Calculated properties

Formula	Space group	observed	Functional	Formation energy [eV atom⁻¹]
monoclinic uranyl metaborate (UB2O6)	C2/c	formation enthalpy -2543 kJ/mol, or -2.928 eV/atom (298.15 K, reaction calorimetry)	r2SCAN+D3(BJ)	-2.87
Na5HCl3F	Cm	-	PBEsol	-1.65